Relaxed structures from a DFT study of interstitial Cl in CaF2 (Fm-3m)

They can include metastable forms and reference structures, such as a clean host or a free molecule. Learned potentials proposed many of the starting structures, and made any amorphous part.

A periodic cell (Ca20ClF40, charge +3), relaxed in r2SCAN:
61
Lattice="-2.7192 5.4383 8.1575 8.1575 5.4383 2.7192 -8.1575 5.4383 -2.7192" pbc="T T T"
F -6.883 6.845 -1.412
F -4.094 4.152 -1.339
F -4.232 6.838 -1.304
Cl 0.025 1.44 0.023
Ca -2.854 2.922 0.027
Ca 0.021 5.445 0.02
Ca -2.858 8.074 0.047
Ca 0.019 9.624 0.016
Ca -5.41 5.407 0.134
F 1.426 6.817 1.34
F -6.799 6.852 1.277
F -1.344 4.045 1.396
F 1.397 4.049 1.387
F -4.078 4.133 1.426
F 4.136 4.155 1.379
F -1.3 6.814 1.425
F -4.105 9.519 1.36
F -4.073 6.779 1.456
F -1.485 9.419 1.483
F 1.483 9.426 1.524
Ca 2.798 5.488 2.72
Ca -5.417 8.166 2.74
Ca -2.81 10.845 2.745
Ca -2.679 5.486 2.796
Ca 0.029 2.925 2.897
Ca 0.05 8.077 2.897
F -1.374 12.277 3.924
F 6.896 6.837 3.991
F -9.349 9.418 3.993
F 1.429 4.135 4.121
F -1.338 4.154 4.135
F 1.457 6.779 4.114
F 4.205 6.851 4.076
F -6.728 9.52 4.118
F 1.362 9.519 4.146
F -4.103 9.571 4.078
F -1.34 9.59 4.062
F -4.133 12.216 4.083
F -4.035 6.851 4.202
F -1.301 6.839 4.273
Ca -2.705 8.358 5.303
Ca -2.727 13.513 5.297
Ca 0.002 10.925 5.4
Ca 0.135 5.408 5.453
Ca 2.741 8.167 5.458
Ca -5.474 10.924 5.476
F 1.395 12.217 6.742
F 1.278 6.853 6.841
F -4.073 9.478 6.811
F -1.331 9.483 6.803
F 4.119 9.519 6.77
F 1.402 9.573 6.77
F -1.379 12.251 6.771
F -3.945 6.828 6.893
F -1.409 6.837 6.929
F -4.105 12.247 6.857
Ca 2.734 10.846 8.064
Ca 0.179 13.515 8.148
Ca 0.179 8.363 8.17
F 3.991 9.411 9.388
F 1.556 12.278 9.499

A periodic cell (Ca20ClF40, charge +2, atomic moments summing to 0.9 μB), relaxed in r2SCAN with forces of up to 0.24 eV/Å left:
61
Lattice="-2.7192 5.4383 8.1575 8.1575 5.4383 2.7192 -8.1575 5.4383 -2.7192" pbc="T T T"
F -6.868 6.971 -1.411
F -4.084 4.105 -1.323
F -4.21 6.8 -1.32
Cl 0.027 1.734 0.022
Ca 0.021 5.446 0.02
Ca -2.805 8.071 0.033
Ca 0.017 10.094 0.018
Ca -2.841 2.851 0.082
Ca -5.396 5.396 0.114
F -6.792 6.82 1.272
F -4.082 4.113 1.439
F -1.356 4.087 1.408
F 1.381 4.059 1.375
F -4.073 6.773 1.443
F -1.323 6.79 1.377
F 1.431 6.8 1.368
F -1.435 9.404 1.437
F -4.085 9.499 1.358
F 1.461 9.454 1.466
Ca 2.762 5.437 2.72
Ca -5.417 8.154 2.74
Ca -2.69 5.465 2.785
Ca 0.05 8.076 2.81
Ca -2.793 10.842 2.754
Ca -0.043 2.862 2.893
F -9.401 9.405 4.042
F -1.31 9.57 4.034
F 1.409 4.084 4.11
F -1.324 6.808 4.11
F 1.407 6.765 4.105
F 4.076 6.809 4.075
F -6.75 9.497 4.12
F -4.086 9.523 4.088
F 1.373 9.499 4.113
F -4.084 12.203 4.091
F -1.352 12.246 4.087
F -1.365 4.132 4.164
F -4.041 6.82 4.207
F 6.648 6.869 4.256
Ca -2.634 8.3 5.305
Ca 0.117 5.404 5.443
Ca 0.014 10.903 5.413
Ca -2.726 13.512 5.387
Ca 2.741 8.138 5.458
Ca -5.44 10.874 5.477
F -1.164 6.875 6.656
F 1.406 6.811 6.842
F -4.057 9.494 6.822
F -1.319 9.528 6.791
F 4.11 9.498 6.803
F 1.407 9.552 6.756
F -4.107 12.236 6.83
F -1.353 12.228 6.819
F 1.397 12.211 6.756
F -3.958 6.964 6.894
Ca 0.167 8.292 8.114
Ca 2.72 10.835 8.082
Ca 0.127 13.511 8.163
F 4.015 9.448 9.446
F 1.407 9.545 9.52
F 1.534 12.238 9.515

A periodic cell (Ca20ClF40, charge +3), relaxed in r2SCAN:
61
Lattice="-2.7192 5.4383 8.1575 8.1575 5.4383 2.7192 -8.1575 5.4383 -2.7192" pbc="T T T"
Ca -8.063 5.47 -2.646
F -6.747 6.837 -1.218
Ca -5.285 5.468 -0.104
Ca -2.672 2.773 -0.046
Ca -2.672 8.167 -0.046
Ca -0.01 5.471 0.225
F -1.279 9.506 1.309
F -4.003 9.566 1.277
F -4.142 4.088 1.355
F -1.424 4.117 1.368
F 1.361 4.105 1.409
F -1.425 6.824 1.369
F 1.362 6.836 1.411
F -4.146 6.85 1.356
F -6.846 6.741 1.469
F 1.409 9.54 1.5
Ca -2.606 10.909 2.464
Ca -0.049 2.813 2.711
Ca -2.773 5.47 2.714
Ca 2.749 5.468 2.676
Ca -0.049 8.127 2.714
Ca -5.253 8.362 2.72
F 4.155 6.811 3.993
F 6.879 6.872 4.027
F -1.373 9.485 4.025
F -1.376 12.338 4.029
F 1.422 4.054 4.088
F -1.345 4.174 4.075
F -4.163 6.833 4.097
F -1.348 6.768 4.076
F 1.421 6.878 4.087
F -6.726 9.475 4.084
F -9.438 9.6 4.129
F -3.91 9.625 4.11
F -3.912 12.185 4.107
F 1.321 9.62 4.192
Ca 0.076 5.47 5.436
Ca 2.902 8.016 5.438
Ca -5.49 10.909 5.416
Ca -2.26 10.908 5.442
Ca -2.664 7.952 5.464
Cl 1.223 10.905 5.454
Ca -2.662 13.866 5.462
F -3.952 9.608 6.712
F 1.309 9.628 6.728
F -3.956 12.213 6.711
F 1.301 12.186 6.717
F -4.021 6.812 6.847
F -1.282 6.78 6.848
F 1.431 6.901 6.802
F -6.731 9.545 6.773
F 4 9.545 6.815
F -6.731 12.27 6.772
F -1.398 9.481 6.873
F -1.404 12.337 6.876
Ca -0.051 8.154 8.221
Ca -0.051 13.661 8.22
Ca 2.826 10.905 8.316
F 1.387 9.529 9.428
F 1.387 12.286 9.422
F 4.138 9.565 9.566

A periodic cell (Ca20ClF40, charge +2, atomic moments summing to 0.9 μB), relaxed in r2SCAN with forces of up to 0.22 eV/Å left:
61
Lattice="-2.7192 5.4383 8.1575 8.1575 5.4383 2.7192 -8.1575 5.4383 -2.7192" pbc="T T T"
F -6.782 6.783 -1.368
Ca -5.298 5.618 -0.079
Ca -2.706 8.216 -0.031
Ca -2.541 2.839 0.063
F 1.291 6.737 1.29
F -1.419 6.765 1.307
F -1.342 9.507 1.35
F 1.349 9.516 1.343
F 1.34 4.024 1.362
F -3.986 4.148 1.414
F -1.285 4.101 1.409
F -6.754 6.603 1.406
F -4.045 6.856 1.351
F -4.078 9.535 1.371
F 3.8 7.102 1.623
Ca 0.001 2.658 2.748
Ca -0.162 8.029 2.651
Cl 2.732 8.153 2.721
Ca -2.646 10.823 2.744
Ca 2.594 5.248 2.795
Ca -2.694 5.439 2.754
Ca -5.399 8.115 2.751
F 1.669 9.184 3.818
F -6.765 9.527 4.023
F 1.339 3.916 4.116
F -1.354 4.058 4.093
F -4.066 6.766 4.082
F -1.39 6.786 4.091
F 4.105 6.804 4.11
F 6.795 6.799 4.087
F -4.008 9.483 4.074
F -1.192 9.493 4.085
F -9.574 9.561 4.083
F -4 12.179 4.084
F -1.341 12.212 4.099
F 1.284 6.641 4.175
Ca -2.709 8.149 5.441
Ca -5.371 10.888 5.403
Ca -2.709 13.597 5.441
Ca -0.055 5.411 5.479
Ca -0.036 10.925 5.508
Ca 2.77 8.04 5.63
F 1.373 9.511 6.663
F -6.715 9.657 6.694
F -4.22 6.818 6.794
F -1.408 6.821 6.805
F -4.033 9.526 6.786
F -1.36 9.547 6.791
F 4.091 9.468 6.811
F -4.068 12.252 6.784
F -1.356 12.279 6.788
F -6.757 12.384 6.756
F 1.347 6.779 6.852
F 1.36 12.238 6.936
Ca -0.03 13.71 7.979
Ca -2.768 5.48 8.132
Ca -0.026 8.193 8.123
Ca 2.777 10.828 8.092
Ca -2.731 10.873 8.126
F 4.076 9.536 9.499
F 1.33 9.695 9.467

A periodic cell (Ca20ClF40, charge +2, atomic moments summing to 0.9 μB), relaxed in r2SCAN:
61
Lattice="-2.7192 5.4383 8.1575 8.1575 5.4383 2.7192 -8.1575 5.4383 -2.7192" pbc="T T T"
Ca -8.088 5.476 -2.68
F -6.764 6.823 -1.361
Ca -5.342 5.532 -0.057
Ca -2.7 2.769 -0.035
Ca -2.667 8.165 -0.034
Ca 0.009 5.46 0.228
F -6.631 7.059 1.205
F -1.289 9.525 1.302
F -4.008 9.563 1.319
F -4.169 4.096 1.36
F -1.419 4.113 1.359
F 1.381 4.107 1.409
F 4.094 4.111 1.402
F -4.026 6.846 1.354
F -1.369 6.831 1.366
F 1.37 6.841 1.417
F 1.396 9.553 1.486
Ca -2.63 10.915 2.474
Ca -0.001 2.795 2.707
Ca -2.756 5.466 2.702
Ca 2.748 5.496 2.706
Ca -0.04 8.155 2.717
Ca -5.315 8.309 2.674
F 4.129 6.835 4.033
F 6.858 6.874 4.024
F -1.428 9.462 4.007
F -1.362 12.327 4.018
F -1.305 4.158 4.065
F 1.427 4.205 4.098
F -4.192 6.82 4.082
F -1.362 6.766 4.06
F 1.399 6.948 4.095
F -6.739 9.421 4.099
F -9.444 9.607 4.125
F -3.943 9.618 4.12
F -3.906 12.193 4.129
F 1.25 9.65 4.176
Ca 0.067 5.478 5.431
Ca -2.711 7.941 5.441
Ca -5.493 10.869 5.432
Ca -2.225 10.905 5.445
Ca 2.849 8.069 5.501
Cl 1.133 10.914 5.455
Ca -2.641 13.857 5.452
F -3.957 9.572 6.727
F -3.953 12.175 6.72
F 1.236 12.177 6.741
F 1.431 6.743 6.791
F -4.063 6.784 6.825
F -1.304 6.797 6.8
F -6.759 9.562 6.807
F 4.12 9.558 6.803
F -6.726 12.276 6.775
F -1.401 9.48 6.879
F -1.428 12.354 6.893
F 1.53 9.312 6.98
Ca -0.008 8.161 8.196
Ca -0.046 13.668 8.228
Ca 2.762 10.848 8.26
F 1.385 12.291 9.435
F 4.126 9.538 9.539

A periodic cell (Ca39ClF78, charge +3), relaxed in r2SCAN with forces of up to 0.16 eV/Å left:
118
Lattice="-8.1575 5.4383 8.1575 -8.1575 -8.1575 5.4383 8.1575 5.4383 8.1575" pbc="T T T"
F -1.416 -1.299 1.297
Ca -2.712 0.239 2.716
F -3.976 -4.023 4.016
F -3.973 -1.428 4.019
F -1.418 -1.297 4.141
F 1.394 1.278 4.08
F -4.076 1.373 4.09
F -1.319 1.413 4.08
Ca -5.423 -5.434 5.413
Ca -5.423 -0.027 5.433
Ca 2.71 2.737 5.443
Ca -2.679 2.757 5.429
Ca -0.053 0.07 5.5
Ca -2.713 -2.719 5.683
F -6.761 -6.895 6.77
F -6.773 -4.116 6.782
F -4.081 -4.09 6.818
F -6.804 -1.386 6.79
F -4.088 -1.344 6.821
F -4.031 1.347 6.759
F -1.363 1.384 6.813
F 1.357 1.389 6.807
F -4.034 4.097 6.769
F -1.335 4.087 6.803
F 1.386 4.115 6.814
F 4.079 4.091 6.784
F -1.329 -1.339 6.851
F -6.761 1.33 6.892
F -6.767 4.08 6.883
Ca -5.296 2.712 7.998
Ca -8.109 -5.424 8.145
Ca -8.212 -0.072 8.099
Ca -5.449 -2.734 8.155
Ca -2.699 0.019 8.174
Ca -0.006 2.743 8.164
Ca -2.698 5.418 8.178
Ca 2.735 5.433 8.184
F -9.469 -4.079 9.518
F -6.775 -4.078 9.518
F -4.065 -4.077 9.518
F -9.478 -1.416 9.518
F -4.036 -1.388 9.497
F -1.336 -1.355 9.509
F -6.766 -1.279 9.515
F -9.577 1.291 9.455
F -4.173 1.352 9.513
F -1.391 1.377 9.523
F 1.37 1.365 9.506
F -4.172 4.085 9.511
F -1.388 4.073 9.535
F 1.369 4.089 9.525
F -6.873 1.438 9.611
F -6.87 3.985 9.596
F 4.187 4.018 9.579
Ca -2.68 -2.729 10.839
Ca -8.109 -2.734 10.89
Ca -10.872 -0.245 10.881
Ca -5.297 -0.162 10.885
Ca -0.006 0.008 10.855
Ca -10.484 2.716 10.877
Cl -6.967 2.72 10.878
Ca -2.739 2.72 10.878
Ca 2.609 2.718 10.876
Ca -0.007 5.431 10.904
Ca -5.295 5.601 10.87
F -6.872 4 12.144
F -4.028 -1.399 12.248
F -1.362 -1.342 12.214
F -4.173 1.356 12.247
F -1.39 1.367 12.22
F 1.368 1.351 12.234
F -6.871 1.453 12.161
F -4.173 4.088 12.242
F -1.391 4.061 12.233
F 1.369 4.072 12.247
F -1.336 6.794 12.249
F -12.244 -1.388 12.257
F -9.484 -1.413 12.258
F -6.761 -1.265 12.267
F -9.581 1.292 12.305
F -4.034 6.828 12.259
F 1.384 6.781 12.276
Ca -0.054 -2.658 13.525
Ca -2.696 0.017 13.579
Ca -0.008 2.696 13.592
Ca -2.697 5.418 13.581
Ca 0.047 8.145 13.582
Ca -8.211 -0.061 13.669
Ca -5.297 2.725 13.761
F -12.185 -1.318 14.944
F -4.087 -1.335 14.94
F -1.327 -1.309 14.934
F -6.766 1.357 14.879
F -6.76 4.108 14.861
F -1.361 4.056 14.94
F -4.084 6.782 14.928
F -1.328 6.779 14.909
F -1.321 9.518 14.902
F -9.522 -1.378 14.984
F -6.802 -1.37 14.983
F -4.032 1.338 14.986
F -1.335 1.35 14.954
F -9.479 1.357 15.013
F -4.029 4.09 14.997
Ca -2.715 8.156 16.075
Ca -5.447 -0.005 16.334
Ca -8.11 2.732 16.331
Ca -2.678 2.68 16.326
Ca -5.42 5.466 16.32
Ca -10.837 0.011 16.357
F -6.772 4.096 17.64
F -9.471 1.36 17.679
F -6.774 1.361 17.677
F -4.065 1.36 17.677
F -4.077 4.062 17.661
F -3.975 6.863 17.734
Ca -5.447 2.723 19.019
F -6.801 4.089 20.366

A periodic cell (Ca39ClF78, charge +2, atomic moments summing to 0.9 μB), relaxed in r2SCAN:
118
Lattice="-8.1575 5.4383 8.1575 -8.1575 -8.1575 5.4383 8.1575 5.4383 8.1575" pbc="T T T"
F -1.414 -1.299 1.296
Ca -2.719 0.233 2.719
F -3.973 -4.025 4.018
F -4.001 -1.431 4.022
F 1.366 1.267 4.076
F -4.091 1.366 4.1
F -1.341 1.418 4.09
F -1.47 -1.279 4.166
Ca -5.434 -5.422 5.424
Ca 2.693 2.703 5.423
Ca -2.708 2.752 5.445
Ca -5.443 -0.008 5.454
Ca -0.069 0.048 5.494
Ca -2.726 -2.72 5.683
F -6.781 -6.739 6.785
F -6.787 -4.055 6.79
F -4.1 -4.082 6.828
F -6.818 -1.363 6.798
F -4.106 -1.339 6.828
F -4.068 1.369 6.784
F -1.387 1.371 6.819
F 1.342 1.353 6.805
F 1.37 4.045 6.808
F -6.797 4.07 6.755
F -4.053 4.108 6.779
F -1.348 4.07 6.808
F 4.056 4.072 6.778
F -1.361 -1.339 6.87
F -6.791 1.343 6.892
Ca -8.128 -5.414 8.148
Ca -8.228 -0.06 8.108
Ca -5.365 2.769 8.054
Ca -5.466 -2.714 8.177
Ca -2.741 0.028 8.194
Ca -0.008 2.718 8.164
Ca -2.692 5.419 8.182
Ca 2.723 5.41 8.178
F -6.659 4.28 9.32
F -9.629 1.268 9.436
F -9.501 -4.084 9.52
F -6.791 -4.084 9.52
F -4.084 -4.084 9.521
F -9.5 -1.428 9.514
F -4.071 -1.376 9.526
F -1.362 -1.354 9.522
F -6.793 -1.279 9.524
F -4.203 1.355 9.521
F -1.398 1.365 9.524
F 1.364 1.35 9.506
F -4.047 4.077 9.517
F -1.343 4.065 9.532
F 1.376 4.074 9.524
F -6.947 1.44 9.599
F 4.192 4.005 9.579
Ca -5.36 5.542 10.815
Ca -8.128 -2.753 10.891
Ca -2.705 -2.724 10.851
Ca -10.881 -0.248 10.882
Ca -5.363 -0.115 10.941
Ca -0.008 -0.001 10.863
Ca -10.445 2.713 10.88
Cl -7.06 2.714 10.88
Ca -2.737 2.712 10.879
Ca 2.613 2.713 10.878
Ca -0.009 5.428 10.895
F -1.364 -1.35 12.216
F -4.05 1.346 12.243
F -1.345 1.361 12.225
F 1.376 1.355 12.236
F -6.945 3.985 12.164
F -4.201 4.072 12.233
F -1.397 4.062 12.233
F 1.364 4.078 12.249
F -4.069 6.802 12.232
F -1.361 6.78 12.238
F -12.254 -1.383 12.253
F -9.496 -1.416 12.253
F -6.78 -1.428 12.257
F -4.047 -1.403 12.264
F -9.581 1.287 12.31
F 1.365 6.778 12.275
F -6.664 1.147 12.436
Ca -0.022 -2.673 13.541
Ca -2.691 0.005 13.577
Ca -0.009 2.708 13.594
Ca -2.74 5.399 13.566
Ca 0.019 8.143 13.578
Ca -8.182 -0.057 13.657
Ca -5.364 2.656 13.703
F -4.096 -1.352 14.947
F -12.203 -1.328 14.934
F -1.337 -1.316 14.943
F -6.792 4.082 14.865
F -1.385 4.054 14.938
F -4.105 6.766 14.926
F -1.359 6.767 14.894
F -1.347 9.516 14.908
F -9.523 -1.381 14.985
F -6.796 -1.384 14.985
F -9.505 1.349 15.009
F -4.052 1.316 14.978
F -6.795 1.356 15.006
F -1.348 1.355 14.952
F -4.069 4.055 14.975
Ca -2.727 8.146 16.077
Ca -10.862 -0.005 16.348
Ca -5.463 -0.008 16.337
Ca -8.14 2.722 16.339
Ca -2.707 2.675 16.314
Ca -5.443 5.434 16.303
F -6.794 4.086 17.643
F -9.507 1.354 17.679
F -6.798 1.353 17.676
F -4.082 1.352 17.677
F -4.092 4.056 17.654
F -4.006 6.85 17.734
Ca -5.463 2.712 19.018
F -6.797 4.092 20.368

A periodic cell (Ca20ClF40, charge +3), relaxed in HSE06 with forces of up to 0.15 eV/Å left:
61
Lattice="-2.7192 5.4383 8.1575 8.1575 5.4383 2.7192 -8.1575 5.4383 -2.7192" pbc="T T T"
Ca -8.053 5.471 -2.639
F -6.739 6.841 -1.22
Ca -2.67 2.776 -0.053
Ca -5.274 5.47 -0.112
Ca -2.672 8.164 -0.054
Ca -0.017 5.469 0.224
F -1.279 9.511 1.306
F -3.998 9.57 1.276
F -4.144 4.085 1.352
F -1.424 4.117 1.372
F 1.349 4.108 1.412
F -1.425 6.823 1.371
F 1.349 6.832 1.413
F -4.146 6.854 1.354
F -6.847 6.723 1.491
F 1.418 9.536 1.498
Ca -2.603 10.909 2.459
Ca -0.055 2.807 2.72
Ca -2.786 5.469 2.715
Ca 2.741 5.468 2.671
Ca -0.055 8.133 2.722
Ca -5.242 8.375 2.723
F 4.159 6.808 3.992
F 6.878 6.866 4.026
F -1.38 9.483 4.022
F -1.382 12.337 4.025
F 1.423 4.054 4.092
F -1.351 4.174 4.079
F -4.158 6.838 4.105
F -1.353 6.768 4.079
F 1.424 6.88 4.092
F -6.718 9.48 4.084
F -9.441 9.598 4.131
F -3.913 9.625 4.099
F -3.915 12.187 4.097
F 1.315 9.644 4.212
Ca 0.08 5.47 5.435
Ca 2.915 8.002 5.442
Ca -5.481 10.908 5.412
Ca -2.244 10.908 5.44
Ca -2.665 7.948 5.466
Cl 1.24 10.906 5.456
Ca -2.664 13.868 5.464
F -3.957 9.605 6.71
F 1.303 9.649 6.709
F -3.958 12.212 6.709
F 1.298 12.167 6.701
F -4.02 6.809 6.846
F 1.439 6.896 6.803
F -6.73 9.55 6.771
F 4.001 9.539 6.823
F -6.73 12.265 6.771
F -1.283 6.78 6.85
F -1.409 9.479 6.873
F -1.412 12.337 6.875
Ca -0.056 8.162 8.217
Ca -0.056 13.654 8.217
Ca 2.831 10.907 8.326
F 1.387 9.533 9.424
F 1.386 12.282 9.421
F 4.139 9.569 9.566

A periodic cell (Ca20ClF40, charge +2, net moment 1 μB), relaxed in HSE06:
61
Lattice="-2.7192 5.4383 8.1575 8.1575 5.4383 2.7192 -8.1575 5.4383 -2.7192" pbc="T T T"
Ca -8.077 5.48 -2.674
F -6.75 6.825 -1.374
Ca -5.329 5.538 -0.068
Ca -2.7 2.771 -0.039
Ca -2.664 8.162 -0.039
Ca 0 5.459 0.231
F -6.623 7.051 1.215
F -4.013 6.849 1.349
F -1.292 9.534 1.3
F -4.006 9.566 1.322
F -4.172 4.097 1.361
F -1.417 4.111 1.363
F 1.368 4.11 1.414
F 4.095 4.114 1.409
F -1.364 6.831 1.37
F 1.358 6.837 1.422
F 1.403 9.55 1.488
Ca -2.632 10.917 2.469
Ca 0.005 2.78 2.721
Ca -2.76 5.463 2.702
Ca 2.741 5.5 2.702
Ca -0.051 8.162 2.723
Ca -5.305 8.317 2.673
F 4.132 6.83 4.032
F 6.858 6.866 4.025
F -1.436 9.466 4.008
F -1.367 12.32 4.021
F -1.302 4.151 4.073
F 1.435 4.219 4.104
F -4.193 6.822 4.088
F -1.374 6.769 4.062
F 1.397 6.965 4.101
F -6.736 9.41 4.1
F -9.447 9.607 4.128
F -3.951 9.62 4.113
F -3.911 12.198 4.122
F 1.243 9.678 4.191
Ca 0.07 5.481 5.429
Ca -2.723 7.936 5.439
Ca -5.488 10.862 5.429
Ca -2.223 10.905 5.444
Ca 2.859 8.063 5.508
Cl 1.148 10.914 5.455
Ca -2.64 13.859 5.455
F -3.963 9.568 6.725
F 1.228 12.15 6.726
F -3.961 12.172 6.718
F 1.437 6.728 6.787
F -4.061 6.779 6.824
F -1.307 6.801 6.792
F -6.757 9.563 6.803
F 4.134 9.556 6.811
F -6.727 12.276 6.771
F -1.411 9.487 6.874
F -1.438 12.35 6.89
F 1.535 9.319 6.975
Ca -0.009 8.177 8.18
Ca -0.054 13.66 8.227
Ca 2.766 10.842 8.272
F 1.383 12.289 9.431
F 4.129 9.539 9.536

A periodic cell (Ca20ClF40, charge +3), relaxed in DD-RSH-CAM:
61
Lattice="-2.7192 5.4383 8.1575 8.1575 5.4383 2.7192 -8.1575 5.4383 -2.7192" pbc="T T T"
Ca -8.056 5.47 -2.64
F -6.737 6.839 -1.22
Ca -2.671 2.771 -0.051
Ca -5.266 5.469 -0.122
Ca -2.67 8.168 -0.05
Ca -0.017 5.47 0.229
F -1.279 9.515 1.309
F -3.996 9.572 1.277
F -4.145 4.087 1.354
F -1.422 4.116 1.368
F 1.348 4.108 1.414
F -1.423 6.823 1.368
F 1.348 6.832 1.414
F -4.148 6.853 1.355
F -6.841 6.691 1.519
F 1.42 9.539 1.497
Ca -2.604 10.909 2.457
Ca -0.059 2.807 2.717
Ca -2.778 5.47 2.715
Ca 2.739 5.469 2.673
Ca -0.058 8.133 2.718
Ca -5.233 8.384 2.724
F 4.161 6.806 3.994
F 6.879 6.863 4.028
F -1.403 9.482 4.021
F -1.403 12.337 4.022
F 1.425 4.051 4.094
F -1.351 4.17 4.081
F -4.153 6.839 4.107
F -1.352 6.77 4.081
F 1.425 6.884 4.094
F -6.715 9.48 4.082
F -9.443 9.597 4.131
F -3.915 9.636 4.105
F -3.916 12.178 4.103
F 1.32 9.678 4.236
Ca 0.076 5.47 5.436
Ca 2.922 7.995 5.442
Ca -5.487 10.908 5.414
Ca -2.256 10.908 5.439
Ca -2.664 7.947 5.469
Cl 1.254 10.907 5.456
Ca -2.663 13.869 5.468
F -3.954 9.615 6.699
F 1.313 9.676 6.687
F 1.309 12.139 6.677
F -3.954 12.201 6.698
F -4.02 6.811 6.844
F 1.442 6.895 6.8
F -6.727 9.547 6.772
F 4.007 9.538 6.825
F -6.727 12.268 6.772
F -1.286 6.781 6.851
F -1.43 9.479 6.874
F -1.43 12.336 6.874
Ca -0.058 8.164 8.216
Ca -0.059 13.653 8.217
Ca 2.838 10.906 8.331
F 1.387 9.535 9.421
F 1.387 12.28 9.417
F 4.138 9.566 9.563

A periodic cell (Ca20ClF40, charge +2, net moment 1 μB), relaxed in DD-RSH-CAM:
61
Lattice="-2.7192 5.4383 8.1575 8.1575 5.4383 2.7192 -8.1575 5.4383 -2.7192" pbc="T T T"
Ca -8.074 5.484 -2.672
F -6.743 6.828 -1.379
Ca -5.322 5.548 -0.077
Ca -2.701 2.77 -0.036
Ca -2.666 8.164 -0.038
Ca 0.001 5.457 0.24
F -6.617 7.04 1.225
F -4.009 6.85 1.348
F -1.29 9.535 1.301
F -4 9.569 1.324
F -4.179 4.101 1.367
F -1.414 4.107 1.363
F 1.369 4.111 1.418
F 4.098 4.117 1.413
F -1.359 6.835 1.368
F 1.359 6.838 1.422
F 1.404 9.552 1.488
Ca -2.631 10.918 2.464
Ca 0.013 2.774 2.725
Ca -2.753 5.46 2.695
Ca 2.743 5.5 2.705
Ca -0.052 8.165 2.723
Ca -5.301 8.326 2.662
F 4.134 6.833 4.034
F 6.861 6.866 4.027
F -1.458 9.468 4.011
F -1.394 12.318 4.025
F -1.292 4.15 4.076
F 1.44 4.225 4.107
F -4.195 6.82 4.083
F -1.378 6.769 4.06
F 1.396 6.98 4.101
F -6.735 9.397 4.102
F -9.446 9.607 4.129
F -3.95 9.627 4.12
F -3.909 12.186 4.131
F 1.234 9.721 4.204
Ca 0.073 5.484 5.427
Ca -2.727 7.93 5.442
Ca -5.5 10.858 5.429
Ca -2.251 10.903 5.444
Cl 1.16 10.918 5.448
Ca 2.862 8.056 5.521
Ca -2.635 13.865 5.455
F -3.964 9.57 6.712
F 1.225 12.115 6.701
F -3.949 12.153 6.71
F 1.438 6.719 6.782
F -4.062 6.774 6.824
F -1.307 6.802 6.788
F -6.76 9.562 6.807
F 4.146 9.558 6.811
F -6.723 12.279 6.767
F -1.438 9.492 6.875
F -1.454 12.348 6.884
F 1.55 9.322 6.972
Ca -0.001 8.185 8.175
Ca -0.055 13.659 8.229
Ca 2.768 10.83 8.277
F 1.382 12.287 9.428
F 4.133 9.532 9.537
